{"compound": "Nb2AsP", "space_group": "Pc", "system": "+1.8% shear strain between [100] and [010]", "method": "HSE06", "elastic strain energy [meV atom⁻¹]": 1.551, "shear stress τ [GPa]": 1.696}
{"compound": "InCu", "space_group": "P63/mmc", "method": "r²SCAN", "lowest q = 0 optical phonon frequency ν_opt (minus sign if imaginary) [cm-1]": 100.6}
{"compound": "AgPtCaGe2", "space_group": "I-4m2, No. 119", "method": "r²SCAN", "cell volume per atom [Å^3/atom]": 19.5}
{"compound": "ordered Cd0.25Zn0.75Te", "space_group": "R3m, No. 160", "system": "+4.5% uniaxial strain along [11-20]", "method": "PBEsol", "theoretical E_g (direct) [eV]": 0.736}
{"compound": "Sc3BrCl2I6", "space_group": "Cm, No. 8", "method": "HSE06+D3(BJ)", "shear modulus (VRH average) [GPa]": 3.51, "Hill-averaged Young's modulus [GPa]": 9.36, "Γ-point frequency of the computational cell's topmost phonon branch [cm-1]": 435.9, "mixing enthalpy with respect to Cm ScBrI2 and Cm ScClI2 [meV atom⁻¹]": 0.136, "ν (Hill average)": 0.333}
{"compound": "MgIn2", "space_group": "Cmmm", "method": "HSE06", "remark": "doubtful: it includes the strain energy of another functional's geometry", "enthalpy of formation [eV/atom]": -0.08}
{"compound": "AlRu3Nb2", "space_group": "Cmmm, No. 65", "method": "HSE06", "theoretical band-gap energy [eV]": 0.00}
{"compound": "Pd2RhAl3", "space_group": "P-3m1", "method": "HSE06", "density of electronic states g(E) within roughly 0.4 eV on either side of the Fermi level [states/eV per atom]": 0.356}
{"compound": "titanium nitride bromide (TiNBr)", "space_group": "R-3m, No. 166", "system": "-2% uniaxial strain along [11-20]", "method": "vdW-DF-cx", "elastic strain energy [meV atom⁻¹]": 2.957, "uniaxial stress (tension positive) [GPa]": -2.927}
{"compound": "3R-CuYO2", "system": "+2% uniaxial strain along [11-20], other dimensions held", "method": "LDA", "theoretical E_g (direct) [eV]": 2.717}
{"compound": "TiSi4C5", "space_group": "I-4, No. 82", "method": "PBEsol", "low-frequency dielectric constant": 14.3}
{"compound": "Co4Cr", "space_group": "I4/m, No. 87", "method": "r²SCAN", "remark": "doubtful", "cell volume per atom [Å^3/atom]": 11.2}
{"compound": "CuTaSn", "space_group": "P63/mmc", "method": "TM", "density of electronic states g(E) within roughly 0.2 eV on either side of the Fermi level [states/eV per atom]": 0.833}
{"compound": "Mg3BeTe4", "space_group": "Cm, No. 8", "system": "-0.5% uniaxial strain along [010]", "method": "PET-OMAD-S (machine-learned potential)", "cell volume per atom [Å^3/atom]": 30.1}
{"compound": "TiAg2MgSe4", "space_group": "I-4, No. 82", "method": "HSE06", "theoretical E_g (direct) [eV]": 2.383}
{"compound": "Nb2Mn", "space_group": "I4/mcm", "method": "PBEsol", "cell volume per atom [Å^3/atom]": 15.5}
{"compound": "AgRh2Sc", "space_group": "P4/mmm, No. 123", "method": "PET-OMat-S (machine-learned potential)", "bulk modulus K [GPa]": 142}
{"compound": "HfWS2Te2", "space_group": "P3m1", "method": "HSE06", "density of electronic states g(E) within roughly 0.2 eV on either side of the Fermi level [states/eV per atom]": 0.230}
{"compound": "Sn2Cd2AsSb3", "space_group": "C2, No. 5", "system": "+1.5% uniaxial strain along [100]", "method": "r²SCAN", "remark": "without LO-TO splitting", "top zone-centre optical mode [cm-1]": 203}
{"compound": "Au3Cu", "space_group": "Pm-3m", "method": "WC", "cell volume per atom [Å^3/atom]": 16.1, "lab value": "volume = 15.58 Å³/atom (diffraction)"}
{"compound": "ordered GaP0.4Sb0.6", "space_group": "Imm2, No. 44", "method": "r²SCAN", "enthalpy of formation [eV/atom]": -0.30}
{"compound": "Zn2Cd2MgSe5", "space_group": "Imm2, No. 44", "method": "r²SCAN", "electron effective mass [m_e]": 0.14}
{"compound": "Ru3WTi4", "space_group": "P4/mmm, No. 123", "method": "PBEsol", "lowest q = 0 optical phonon frequency ν_opt (minus sign if imaginary) [cm-1]": 77.89}
{"compound": "BiSb3In4O12", "space_group": "Pm", "method": "PBEsol", "theoretical band-gap energy [eV]": 1.83}
{"compound": "Cu4SrP2", "space_group": "R-3m, No. 166", "method": "PBEsol", "enthalpy of formation [eV/atom]": -0.44}
{"compound": "SrMgAgSn2", "space_group": "I-4m2", "system": "-1.5% uniaxial strain along [001]", "method": "AM05", "density of electronic states g(E) within roughly 0.2 eV on either side of the Fermi level [states/eV per atom]": 0.217, "elastic strain energy [meV atom⁻¹]": 1.476, "uniaxial stress (tension positive) [GPa]": -1.209}
{"compound": "ZnHOF", "space_group": "Pmn21", "method": "HSE06", "theoretical E_g (direct) [eV]": 4.952}
{"compound": "Cd2Mg4TeSe5", "space_group": "P1, No. 1", "system": "+2% uniaxial strain along [001]", "method": "r²SCAN", "elastic strain energy [meV atom⁻¹]": 1.628, "uniaxial stress (tension positive) [GPa]": 0.941}
{"compound": "ordered Pd4Te0.5S0.5", "space_group": "P-4, No. 81", "system": "-0.8% biaxial strain in the (001) plane", "method": "HSE12s", "theoretical band-gap energy [eV]": 0.00}
{"compound": "Zn3BeS4", "space_group": "I-42m, No. 121", "method": "PET-OMAD-S (machine-learned potential)", "remark": "without LO-TO splitting", "top zone-centre optical mode [cm-1]": 532}
{"compound": "Pt2Ta", "space_group": "Cmcm, No. 63", "system": "+4.5% shear strain between [001] and [100]", "method": "optB86b-vdW", "density of electronic states g(E) within roughly 0.2 eV on either side of the Fermi level [states/eV per atom]": 0.406}
{"compound": "Au4Al3Ca", "space_group": "P4/mmm, No. 123", "method": "HISS+SOC", "density of electronic states g(E) within roughly 0.2 eV on either side of the Fermi level [states/eV per atom]": 0.256}